## WSiI2Cl5 in P21/m
r2SCAN+U+rVV10 results
formation enthalpy: -1.0 eV atom⁻¹

## TaPd2 in Immm
PBE results
crystallographic density Dx: 13.72 g/cm³
energy relative to competing phases: -17 meV atom⁻¹
atomization energy per atom: 5.65 eV atom⁻¹
electronic density of states at the Fermi level N(EF): 0.61 per eV per atom

## orthorhombic CoTbGe2 in No. 63
PBE results
crystallographic density Dx: 8.40 g/cm³
electronic density of states at the Fermi level N(EF): 0.47 per eV per atom

## AuCu3-type YIn3 in Pm-3m
r2SCAN results
net magnetic moment μ: 0.0 μ_B/atom

## Bi2Th3O8I2 in I4mm
r2SCAN+rVV10 results
net magnetic moment μ: 0.0 μ_B/atom

## hexagonal BiMg7 in No. 187
PBE results
shear elastic modulus: 13 GPa
elastic modulus: 36 GPa

## orthorhombic CrRb3I5Cl in No. 38
r2SCAN results
r2SCAN saturation magnetization μ_0M_s: 0.00 T

## RbCd3PdO5 in P2/m
r2SCAN results
mean atomic volume: 14 Å³ per atom

## triclinic IrBiLaO6 in No. 2
r2SCAN results
ΔE = E(FM) − E(lowest order, noncollinear included): 183 meV per magnetic atom

## orthorhombic FeNaF4 in No. 36
r2SCAN results
formation enthalpy: -2.8 eV atom⁻¹

## trigonal Be3OC2N4 in No. 164
r2SCAN results
mean atomic volume: 8 Å³ per atom

## HgBeF4 in Fddd
r2SCAN+rVV10 results
shear elastic modulus: 19 GPa
elastic modulus: 53 GPa

## Ti2NiSi6 in Cmmm
r2SCAN results
crystallographic density Dx: 4.32 g/cm³
energy relative to competing phases: 13 meV atom⁻¹
atomization energy per atom: 5.14 eV atom⁻¹
electronic density of states at the Fermi level N(EF): 0.22 per eV per atom

## RbTlPb2Se6 in P1
r2SCAN results
mean atomic volume: 34 Å³ per atom

## As2Te3 in C2
rev-vdW-DF2 results
crystallographic density Dx: 5.91 g/cm³
energy relative to competing phases: 64 meV atom⁻¹
electronic density of states at the Fermi level N(EF): 0.14 per eV per atom
measured: As2Te3 (monoclinic, C2/m): density 6.25 g/cm³

## tetragonal CoBa3H5 in No. 140
r2SCAN results
computed energy gap: 0.1 eV

## orthorhombic Sb2O3 in No. 36
r2SCAN+rVV10 results
computed energy gap: 3.2 eV
measured: Sb2O3 (phase not stated): band gap 4.2 eV

## monoclinic Sb2S3 in No. 11
r2SCAN+rVV10 results
mean atomic volume: 26 Å³ per atom
measured: Sb2S3 (Pnma): volume 24.37 Å³/atom (diffraction)

## rhombohedral Cr2BiAgO6 in No. 146, transition: Curie
PBE force theorem, mean field results
mean-field Curie temperature from the magnetic force theorem: 291 K

## rhombohedral As4Te3 in No. 166
r2SCAN+rVV10 results
crystallographic density Dx: 6.33 g/cm³
atomization energy per atom: 2.71 eV atom⁻¹
electronic density of states at the Fermi level N(EF): 0.09 per eV per atom

## orthorhombic PaYB8 in No. 65
r2SCAN results
net magnetic moment μ: 0.0 μ_B/atom

## tetragonal ThAlTe in No. 139
PBE results
mean atomic volume: 28 Å³ per atom

## rhombohedral PdPb2TeO6 in No. 148
r2SCAN results
formation enthalpy: -1.0 eV atom⁻¹

## rhombohedral FeNb2P3 in No. 167
PBE results
mean atomic volume: 15 Å³ per atom

## rhombohedral DyKS2 in No. 166
HSE06 results
remark: 4f levels left out
computed direct band gap: 3.89 eV

## tetragonal Cd2SrAs2 in No. 139
r2SCAN results
net magnetic moment μ: 0.0 μ_B/atom

## hexagonal V2SbI in No. 187
r2SCAN results
net magnetic moment μ: 0.0 μ_B/atom

## hexagonal Rh2La2Te in No. 194
r2SCAN results
mean atomic volume: 27 Å³ per atom

## Ba2TiPoO6 in R3m
HSE06 results
computed energy gap: 3.8 eV

## tetragonal AuAgF4 in No. 140
PBE results
formation enthalpy: -1.1 eV atom⁻¹

## trigonal AcNaF4 in No. 143
r2SCAN0 results
net magnetic moment μ: 0.0 μ_B/atom

## Na2FeInO4 in P2/m
r2SCAN+U results
computed direct band gap: 2.26 eV